Computed values

[HSE06@PBE] monoclinic Ga3InSSeTe2 (space group No. 8): calculated band gap = 0.78 eV
[HSE] (110) zinc-blende ClCu surface, film 7.5 angstroms in thickness: calculated band gap = 3.16 eV; vs experiment: bulk ClCu (zincblende, F-43m): band gap = 3.4 eV
[HSE06@PBE] (11-20) rhombohedral AsBGaSb surface (space group No. 160), film 7.7 angstroms in thickness: calculated band gap = 1.16 eV
[HSE06@PBE] (110) zinc-blende GaP surface (space group No. 216), film 7.8 angstroms in thickness: calculated band gap = 1.96 eV; vs experiment: bulk GaP (F-43m): band gap = 2.26 eV (approximate)
[HSE06@PBE] Cd4MgZn3Se3Te5 (space group Pm): calculated band gap = 1.41 eV
[GLLB-SC] CaTlScN2 (space group R3m), (11-20) surface, 3.4 Å film: calculated band gap = 2.49 eV
[DFT-LDA] rhombohedral GeSb2Se2Te2 (space group No. 160), freestanding sheet, number of layers: 1 (remark: doubtful: the gap is so narrow that the bands may be crossed or inverted): calculated band gap = 0.14 eV
[PBE+D3(BJ)] monoclinic Bi2Sb2SeTe5 (space group No. 6), freestanding sheet, 2-layer-thick film: calculated band gap = 0.45 eV
[r²SCAN] HfZrSi2O8 (space group I-4m2): calculated band gap = 5.33 eV
[DFT-LDA] tetragonal InTe (space group I4/mcm), (101) surface, 8.3 Å film: calculated band gap = 0.48 eV; vs experiment: bulk InTe (I4/mcm): band gap = 0.22 eV (polycrystal, optical absorption)
[r²SCAN] CsCl-type IK: calculated band gap = 3.96 eV; vs experiment: IK (rocksalt, Fm-3m): band gap = 6.0 eV
[PBE0@PBE] corundum-type In2O3 (space group R-3c): calculated band gap = 3.18 eV; vs experiment: band gap = 3.0 eV (corundum type, approximate)
[r²SCAN] ZrTiN2 (space group P4/mmm), (110) surface, 8.9 Å film: calculated band gap = 0.00 eV
[HSE06@PBE] orthorhombic ordered Sn0.5Ge0.5S (space group No. 26): calculated band gap = 1.46 eV
[HSE03] tetragonal strontium tin zirconium oxide Sr2SnZrO6 (space group No. 87): calculated band gap = 5.55 eV
[DFT-LDA] trigonal Pt3SSe2Te3 (space group No. 156): calculated band gap = 0.00 eV
[GGA-PBE] monoclinic indium gallium aluminum arsenide In2GaAlAs4 (space group No. 8): calculated band gap = 0.28 eV
[HSE] zinc-blende CdTe (space group F-43m), (110) surface, 4.5 Å film: calculated band gap = 2.80 eV; vs experiment: bulk CdTe (F-43m): band gap = 1.5 eV (bulk)
[r²SCAN] orthorhombic ordered PdGe0.5Si0.5 (space group No. 31): calculated band gap = 0.00 eV
[HSE] monoclinic ordered Hf0.5Zr0.5S2 (space group No. 12), freestanding sheet, number of layers: 1: calculated band gap = 1.92 eV
[HSE06@PBE] Sr2Cl2BrI (space group R3m), (11-20) surface, 9.6 Å film: calculated band gap = 4.73 eV
[HSE] AsCd2O6P, freestanding sheet: calculated band gap = 2.86 eV
[rev-vdW-DF2] brucite-type FeH2O2, freestanding sheet, 3-layer-thick film: calculated band gap = 0.00 eV
[DFT-LDA] (100) tetragonal indium aluminum antimonide In2AlSb3 surface (space group No. 119), film 9.2 angstroms in thickness: calculated band gap = 0.77 eV
[r²SCAN] orthorhombic HfO8Si2Sn (space group No. 71): calculated band gap = 3.33 eV
[PBE+D3(BJ)] monoclinic S3Sb2 (space group No. 12), freestanding sheet, number of layers: 1: calculated band gap = 1.38 eV; vs experiment: bulk S3Sb2 (orthorhombic stibnite, Pnma): band gap = 1.7 eV (single crystal, optical absorption)
[PBE0@PBE] (010) orthorhombic GeSi5 surface (space group No. 44), H-terminated 17.4 Å slab: calculated band gap = 2.03 eV
[GGA-PBE] Ni3Sn2 (space group Pnma), (001) surface, 16.4 Å film: calculated band gap = 0.00 eV
[HSE06@PBE] (11-20) rhombohedral ordered AlP0.5Sb0.5 surface (space group No. 160), film 8.2 angstroms in thickness: calculated band gap = 1.46 eV
[r2SCAN+D3(BJ)] hexagonal mercury sulfide HgS (space group No. 186): calculated band gap = 0.00 eV; vs experiment: HgS (trigonal): band gap = 2.0 eV (approximate value)
[GGA-PBE] trigonal CN7Nb8 (space group No. 164): calculated band gap = 0.00 eV
[DFT-LDA] monoclinic NbS2Se2Sn (space group No. 10), freestanding sheet, 2-layer-thick film: calculated band gap = 0.00 eV